compound & space group & functional & result & expt. \\
\hline
CaC2-type cerium dicarbide & - & BEEF-vdW & a-axis lattice constant 3.838 Å; length of lattice vector c 6.434 Å & a = 3.88, c = 6.46 Å (CaC2 type) \\
AlBr3 & P21/c & r²SCAN-L & a-axis lattice constant 7.541 Å; unit-cell parameter b 7.097 Å; length of lattice vector c 10.331 Å; interaxial angle β 96.96 deg & - \\
CuCrO2 & R-3m & B3LYP & a-axis lattice constant 3.017 Å; length of lattice vector c 17.160 Å & a = 2.98, c = 17.1 Å (F5_1) \\
cubic Ho1 Pt2 & Fd$\bar{3}$m, cubic & optB86b-vdW & a-axis lattice constant 7.615 Å & a = 7.586 Å (diffraction) \\
L12 FePd$_{3}$ & - & revPBE & a-axis lattice constant 3.916 Å & a = 3.854 Å (AuCu3 type, 298 K, ordered, long-time annealed, before hydrogen uptake, X-ray powder diffraction) \\
zinc-blende CdTe & F-43m & r²SCAN+D4 & a-axis lattice constant 6.532 Å & a = 6.481 Å (cubic) \\
B2 YAu & Pm$\bar{3}$m, cubic & B3LYP & a-axis lattice constant 3.637 Å & a = 3.559 Å (CsCl type, 298 K) \\
orthorhombic YFeO3 & Pnma & r²SCAN+D3 & a-axis lattice constant 5.590 Å; unit-cell parameter b 7.577 Å; length of lattice vector c 5.254 Å & a = 5.576, b = 7.6, c = 5.28 Å (powder XRD, on the paper's own axes) \\